Crystal; Space group; System; Theory; Remark; Enthalpy of formation [eV per atom]; observed
MgSiNSb; P3m1; -; SevenNet-0+D3(BJ) (machine-learned potential); doubtful: it relaxed to a cell whose proportions differ from the given one's by over 8%; -0.39; -
PIN; P4/mmm; -; DFT-PBE; doubtful: it includes the strain energy of another functional's geometry; -1.70; -
BaNi2GePb; I4mm; -; PET-OMat-S (machine-learned potential); -; -0.29; -
ordered Zr0.5Ti0.5N; R-3m; -; DFT-PBEsol; -; -1.89; -
PtIr3Sn4; R3; -; PET-OMat-S (machine-learned potential); -; -0.15; -
NaEuGa6; P4/mmm; -; MACE-MPA-0 (machine-learned potential); -; -0.20; -
Ag4STe; R-3m; -; DFT-PBE; -; 0.01; -
Zn3S2Se; P3m1; -; SevenNet-l3i5 (machine-learned potential); -; -0.77; -
PdHgP4; Pc; -; PW91; -; -0.12; -
RhCoAl2; P4/mmm; -; MACE-MPA-0 (machine-learned potential); -; -0.83; -
Zr6GaSn; P-6m2; -; PET-OMat-S (machine-learned potential); -; -0.32; -
VCoB2; I-4m2; -; DFT-PBE; doubtful: it includes the strain energy of another functional's geometry; -0.59; -
Ti2VS2Se4; P3m1; -; DFT (LDA); doubtful: it includes the strain energy of another functional's geometry; -1.09; -
ordered InSe0.5S0.5; P-6m2; -; SevenNet-l3i5+D3(BJ) (machine-learned potential); -; -0.54; -
zinc-blende boron monoarsenide; -; -; DFT-r2SCAN; -; -0.11; -
Ga3AlP2As2; P-4m2; -; SevenNet-l3i5 (machine-learned potential); -; -0.44; -
MoReSe4; P-6m2; -; DFT (LDA); doubtful: it includes the strain energy of another functional's geometry; -0.41; -
hafnium germanate; P-4m2; -; DFT-r2SCAN; -; -2.61; -
VSnS3Se; P3m1; -; DFT-PBE; doubtful: it includes the strain energy of another functional's geometry; -0.49; -
ordered MoS0.5Se1.5; P-6m2; -; DFT (LDA); doubtful: it includes the strain energy of another functional's geometry; -0.78; -
YSc2N3; P-3m1; -; PET-MAD-S 1.6 (machine-learned potential); -; -2.10; -
GeIn2S2Te2; R3m; -; MACE-MPA-0 (machine-learned potential); doubtful: it includes the strain energy of another functional's geometry; -0.10; -
NiAg2; I4/mmm; -; revPBE; -; 0.19; -
HfNi3Si3Ge; Pm; -; DFT-PBE; -; -0.41; -
CdMgSSe; Pmm2; -; LAK; -; -1.22; -
Ga4AlSb5; I-4m2; -; DFT-PBE; -; -0.16; -
SnGe2S3; Immm; -; WC; -; -0.38; -
ordered Si0.5Ge0.25Sn0.25; P3m1; -; DFT-PBE; -; 0.16; -
TiMn2; P63/mmc; -; TPSS; doubtful: it includes the strain energy of another functional's geometry; -0.28; formation enthalpy -87 kJ/mol (give or take 0.023, at 298 K, by drop calorimetry)
Hg5S2Se2Te; C222; -; DFT-PBEsol; -; -0.17; -
cubic lead titanium oxide; Pm-3m; started as Pmmm; TPSS; doubtful: it includes the strain energy of another functional's geometry; -2.36; PbTiO3 (P4mm): formation enthalpy -1194 kJ/mol (298 K, Kubaschewski's thermochemical tables)
AgAu3O2; R-3m; -; DFT-PBEsol; -; 0.01; -